DFT results

Au2AgAl in Immm
functional: BEEF-vdW
remark: doubtful: it relaxed to a cell whose proportions differ from the given one's by over 8%
theoretical band gap: 0.00 eV

ordered Ba0.5Sr0.5 in Cmmm, No. 65
functional: HSE06 hybrid DFT
theoretical band gap: 0.00 eV

Al7PAs5Sb in R3m, No. 160, in the Ga7PAs5Sb lattice
functional: HSE06 hybrid DFT
theoretical band gap: 1.00 eV

Zr2PdAuCu2In2 in P-4m2, on the lattice of Zr2PdNiCu2In2
functional: HSE06 hybrid DFT
theoretical band gap: 0.00 eV

Hf3Te2 in I4/mmm
functional: r2SCAN meta-GGA
theoretical band gap: 0.00 eV

Pd2FeAu in P4/mmm
functional: DFT (PBEsol)
theoretical band gap: 0.00 eV

Ba3Bi2 in P-3m1, No. 164
functional: LAK
theoretical band gap: 0.42 eV

WNb in Fd-3m, No. 227
functional: PBEsol+DMFT
theoretical band gap: 0.00 eV

InAl4SbAs4 in R3m, No. 160, ε_biax = -1% in the (11-20) plane
functional: HSE06 hybrid DFT
theoretical band gap: 1.36 eV

TiNiCuZn in F-43m, No. 216
functional: r2SCAN+rVV10
theoretical band gap: 0.00 eV

SrO2 in C2/c, No. 15, external pressure of 7.5 GPa
functional: DFT-LDA
theoretical band gap: 2.67 eV

Mg3BiClI2 in Pm
functional: B1WC
theoretical band gap: 1.45 eV

SnGeSiO6 in P312, No. 149, -4.5% (0001) biaxial strain, out-of-plane dimension fixed
functional: DD-r2SCANH
theoretical band gap: 7.29 eV

TiAs in P6_3/mmc, No. 194, uniaxial strain ∥ [11-20]: +4.5%
functional: DFT (PBEsol)
theoretical band gap: 0.00 eV

Cd4Zn3S6Se in R3m, No. 160, external pressure of 2 GPa
functional: r2SCAN0
theoretical band gap: 2.77 eV

InSbTe3 in R3m, +3% shear strain between [1-100] and [0001]
functional: r2SCAN+D4
remark: doubtful: the gap is so narrow that the bands may be crossed or inverted
theoretical band gap: 0.10 eV

MgZn5Se6 in P3m1, No. 156
functional: DFT (PBEsol)
theoretical band gap: 1.33 eV

L12 Fe3Pt in Pm-3m, No. 221, ε_biax = +1.2% in the (110) plane
functional: HSE06 hybrid DFT
theoretical band gap: 0.00 eV

MoS3 in Pnma
functional: HSE06 hybrid DFT
theoretical band gap: 1.46 eV

ordered GaP0.6Sb0.4 in R3m, No. 160, ε_biax = +2% in the (11-20) plane
functional: r2SCAN meta-GGA
theoretical band gap: 0.00 eV

TiSn3S5Se3 in P3m1, No. 156
functional: M11
theoretical band gap: 4.89 eV

V5NbC2N4 in Amm2, No. 38, in the Ta5NbC2N4 lattice
functional: HSE06 hybrid DFT
theoretical band gap: 0.00 eV

TeO3 in R-3c, No. 167, external pressure of 4 GPa
functional: sX-LDA
theoretical band gap: 2.98 eV
experimental value: TeO3 (R-3c) at ambient pressure: band gap 3.1 eV (reanalysis of a published diffuse reflectance spectrum)

GaAl3As2PSb in Cm, No. 8
functional: DFT-LDA
theoretical band gap: 0.53 eV